1. HfN₃Zr₂ (space group Cm): PET-OMAD-S (machine-learned potential) (remark: without LO-TO splitting) highest-frequency Γ mode without LO–TO splitting 636 cm-1
2. ZnCd3Te4 (space group P-43m), -3.6% uniaxial strain along [110]: MACE-MPA-0 (machine-learned potential) (remark: without LO-TO splitting) highest-frequency Γ mode without LO–TO splitting 155 cm-1
3. Hf₄Si₅W (space group R-3m): MACE-MPA-0 (machine-learned potential) (remark: without LO-TO splitting) highest-frequency Γ mode without LO–TO splitting 325 cm-1
4. LiAlW2O8 (space group P2): GGA-PBE (remark: without LO-TO splitting) highest-frequency Γ mode without LO–TO splitting 897 cm-1
5. Ni2Co3Al3 (space group P4mm): MACE-MPA-0 (machine-learned potential) (remark: without LO-TO splitting) highest-frequency Γ mode without LO–TO splitting 360 cm-1
6. CoFePd₂ (space group P4/mmm): EAM (force field) (remark: without LO-TO splitting) highest-frequency Γ mode without LO–TO splitting 252 cm-1
7. CaCdCo5Zn5 (space group P3m1): MACE-MPA-0 (machine-learned potential) (remark: without LO-TO splitting) highest-frequency Γ mode without LO–TO splitting 296 cm-1
8. Hg₃S₂Se (space group P3m1): r²SCAN (remark: without LO-TO splitting) highest-frequency Γ mode without LO–TO splitting 275 cm-1
9. HgSTeZn (space group P3m1), at 3 gigapascals: GGA-PBEsol (remark: without LO-TO splitting) highest-frequency Γ mode without LO–TO splitting 279 cm-1
10. niobium monophosphide (NbP) (space group P-6m2), at the lattice parameters of MoP: GGA-PBEsol (remark: without LO-TO splitting) highest-frequency Γ mode without LO–TO splitting 430 cm-1 [lab value: unstrained NbP (non-centrosymmetric body-centred tetragonal (NbAs type), I41md): highest zone-centre phonon = 389.2 cm⁻¹ (single crystal, 300 K, polarized micro-Raman)]
11. Ga₄Na (space group I4/mmm), (001) biaxial strain, ε∥ = -3.6%, ε⊥ = 0: GGA-PBE (remark: without LO-TO splitting) highest-frequency Γ mode without LO–TO splitting 262 cm-1
12. InN₂Sc (space group Cm): r²SCAN (remark: without LO-TO splitting) highest-frequency Γ mode without LO–TO splitting 637 cm-1
13. Ga₄SSe₃ (space group P3m1): PBE+D3(BJ) (remark: without LO-TO splitting) highest-frequency Γ mode without LO–TO splitting 324 cm-1 [lab value: Ga4SSe3 (alloy, P-6m2): highest zone-centre phonon = 324.9 cm⁻¹ (300 K, Raman scattering)]
14. osmium diselenide (OsSe₂) (space group Pa-3): PET-OMAD-S (machine-learned potential) (remark: without LO-TO splitting) highest-frequency Γ mode without LO–TO splitting 266 cm-1
15. MoNaS₃ (space group Pm-3m), at 3 gigapascals: MACE-MPA-0 (machine-learned potential) (remark: without LO-TO splitting) highest-frequency Γ mode without LO–TO splitting 365 cm-1
16. SrSi2 (space group P4132): GGA-PBE (remark: without LO-TO splitting) highest-frequency Γ mode without LO–TO splitting 405 cm-1
17. GeSi₁₄Sn (space group P-4m2): SevenNet-l3i5 (machine-learned potential) (remark: without LO-TO splitting) highest-frequency Γ mode without LO–TO splitting 444 cm-1
18. RuPt2Ni (space group P4/mmm), -3.6% uniaxial strain along [110]: GGA-PBE (remark: without LO-TO splitting) highest-frequency Γ mode without LO–TO splitting 224 cm-1
19. CN₇Ti₄V₄ (space group Amm2): MACE-MPA-0 (machine-learned potential) (remark: without LO-TO splitting) highest-frequency Γ mode without LO–TO splitting 597 cm-1
20. GaLu₅N₈Y₂ (space group P4/mmm): GGA-PBEsol (remark: without LO-TO splitting) highest-frequency Γ mode without LO–TO splitting 565 cm-1
21. Si₄Ti₃Zr (space group Pmmm): PET-OMAD-S (machine-learned potential) (remark: without LO-TO splitting) highest-frequency Γ mode without LO–TO splitting 374 cm-1
22. MoSi₄Ti₂W (space group Pmm2): GGA-PBEsol (remark: without LO-TO splitting) highest-frequency Γ mode without LO–TO splitting 437 cm-1
23. Hf₇Si₈Zr (space group Pmmm): PET-MAD-S 1.6 (machine-learned potential) (remark: without LO-TO splitting) highest-frequency Γ mode without LO–TO splitting 342 cm-1
24. Ba₂NaO₆Ru (space group Fm-3m): SevenNet-0 (machine-learned potential) (remark: without LO-TO splitting) highest-frequency Γ mode without LO–TO splitting 688 cm-1
25. N₄Ta₃V₃ (space group P4mm): PET-OMat-S (machine-learned potential) (remark: without LO-TO splitting) highest-frequency Γ mode without LO–TO splitting 661 cm-1
26. willemite-II Si3N4 (space group I-43d), -0.5% biaxial strain in the (001) plane: GGA-PBEsol (remark: without LO-TO splitting) highest-frequency Γ mode without LO–TO splitting 926 cm-1 [lab value: unstrained Si3N4 (P63/m): highest zone-centre phonon = 1047 cm⁻¹ (Raman)]
27. AsGaInSb (space group R3m): GGA-PBE (remark: without LO-TO splitting) highest-frequency Γ mode without LO–TO splitting 229 cm-1
28. K2NaGaAs2 (space group Ibam), -1% biaxial strain in the (001) plane: GGA-PBEsol (remark: without LO-TO splitting) highest-frequency Γ mode without LO–TO splitting 227 cm-1
29. BInN₂ (space group P-4m2): PET-OMat-S+D3(BJ) (machine-learned potential) (remark: without LO-TO splitting) highest-frequency Γ mode without LO–TO splitting 884 cm-1
30. CoFeMnNi (space group Pmmm): GGA-PBEsol (remark: without LO-TO splitting) highest-frequency Γ mode without LO–TO splitting 312 cm-1
31. RuCoPtSi6 (space group Imm2): PET-OMat-S (machine-learned potential) (remark: doubtful: it relaxed to a cell whose proportions differ from the given one's by over 8%; without LO-TO splitting) highest-frequency Γ mode without LO–TO splitting 430 cm-1
32. GaIn₃N₄ (space group P-43m): revPBE (remark: without LO-TO splitting) highest-frequency Γ mode without LO–TO splitting 552 cm-1